First-principles data

Experimentally, PbV2O6 (Pnma) has a band gap of 2.6 eV.
Task: estimate the r2SCAN+rVV10 result for lead metavanadate (PbV2O6) in C2/m.
Answer: theoretical minimum direct band gap 2.13 eV

Q: What does HSE06 give for CsScH4 in P4/mmm?
A: The theoretical minimum direct band gap is 2.73 eV.

Q: What does HSE06 give for Zr2O3(CNO)2 in P-1?
A: The theoretical minimum direct band gap is 4.87 eV.

Task: estimate the HSE06 result for Na2LiSbS4 in I-42m.
Answer: theoretical minimum direct band gap 3.22 eV

Task: estimate the HSE06 result for Na2Sr(CO3)2 in P1.
Answer: theoretical minimum direct band gap 6.05 eV

Q: What does HSE06 give for Hg2NbOF5 in P1?
A: The theoretical minimum direct band gap is 4.18 eV.

Task: estimate the HSE06 result for Hf2TiSiO8 in I-4m2.
Answer: theoretical minimum direct band gap 5.55 eV

Task: estimate the rev-vdW-DF2 result for niobium oxide dibromide (NbOBr2) in P-1.
Answer: theoretical minimum direct band gap 0.85 eV